{"formula": "B1 HLi", "experiment": "volume 8.16 Å³/atom (diffraction)", "xc": "optB86b-vdW", "V/N [Å³ per atom]": 8}
{"formula": "In₄Te₃", "sg": "Pnnm", "experiment": "volume 31.62 Å³/atom (diffraction)", "xc": "HSEsol", "V/N [Å³ per atom]": 31}
{"formula": "HoN", "sg": "Fm-3m", "experiment": "volume 14.44 Å³/atom (diffraction)", "xc": "LAK", "V/N [Å³ per atom]": 15}
{"formula": "γ-N₄Si₃", "experiment": "N4Si3 (P63/m): volume 10.39 Å³/atom (150 K, diffraction)", "xc": "BLYP", "V/N [Å³ per atom]": 9}
{"formula": "α-BeCl2", "sg": "Ibam", "experiment": "volume 22.58 Å³/atom (diffraction)", "xc": "vdW-DF2", "V/N [Å³ per atom]": 23}
{"formula": "orpiment (As₂S₃)", "experiment": "volume 23.38 Å³/atom (diffraction)", "xc": "HSE06+D3", "V/N [Å³ per atom]": 22}
{"formula": "Be3Mn4Si3O12S", "sg": "P-43n", "experiment": "volume 12.14 Å³/atom (diffraction)", "xc": "vdW-DF-cx", "V/N [Å³ per atom]": 12}
{"formula": "Hg₃Se₄Tl₂", "sg": "C2/c", "experiment": "volume 27.26 Å³/atom (293 K, diffraction)", "xc": "B3LYP", "remark": "it relaxed far from the starting structure", "V/N [Å³ per atom]": 37}
{"formula": "cubic perovskite KNbO₃", "experiment": "KNbO3 (P4mm): volume 12.98 Å³/atom (diffraction)", "xc": "r2SCAN+D4", "V/N [Å³ per atom]": 13}
{"formula": "trigonal I₃Sb", "experiment": "volume 42.20 Å³/atom (diffraction)", "xc": "revPBE", "remark": "it relaxed far from the starting structure", "V/N [Å³ per atom]": 66}
{"formula": "chalcopyrite As₂CdSn", "xc": "vdW-DF3-opt2", "V/N [Å³ per atom]": 29}
{"formula": "Ge₂Na₂Se₆Zn", "sg": "I4/mcm", "experiment": "volume 25.62 Å³/atom (293 K, diffraction)", "xc": "HSE06", "V/N [Å³ per atom]": 27}